Within GFN1-xTB (tight binding), SiC (space group P3m1) (+1.2% equibiaxial strain in (10-10)) is found to have an energy relative to the unstrained cell of 4.528 meV/atom and a mean in-plane stress, positive in tension of 5.270 GPa. Within WC, double perovskite BiYBa2O6 (pressurized to 2.5 GPa) is found to have a calculated smallest direct gap of 2.438 eV. A sheet of TiF3 (+1% biaxial strain in its plane) was studied in DFT-r2SCAN, where its ionization potential equals 5.29 eV. In experiments on unstrained BiAgSe2 (P-3m1), the density is 7.95 g/cm³ (300 K, X-ray density). In experiments on unstrained BiAgSe2 (R-3m), a = 4.165, c = 19.793 Å (diffraction). β-BiAgSe2 (-0.8% equibiaxial strain in (10-10)) was studied in DFT-PBE, where its lattice constant a equals 4.213 Å, its lattice constant c equals 19.68 Å, its density equals 7.883 g/cm³, its mean distance to the nearest neighbour equals 2.893 Å, its shortest distance from Se to its first shell of neighbours equals 2.865 Å and its longest distance from Se to its first shell of neighbours equals 2.983 Å. Within PBE+D3(BJ), GeSiS4 (space group P-4m2) is found to have an elastic constant C33 of 27.68 GPa, an elastic constant C44 of 12.20 GPa and a Poisson's ratio (Hill average) of 0.256. CrMoS4 (space group P-6m2) was studied in r²SCAN+rVV10, where its bulk modulus equals 56 GPa. Co3Ru3Nb2 (space group P-4m2) was studied in DFT-r2SCAN, where its volume equals 13.2 Å³/atom. Within DFT-PBE, wurtzite ZnO (space group P63mc) (+3% biaxial strain in the (11-20) plane, other dimensions held) is found to have an energy relative to the unstrained cell of 18.29 meV/atom and a mean in-plane stress, positive in tension of 7.652 GPa.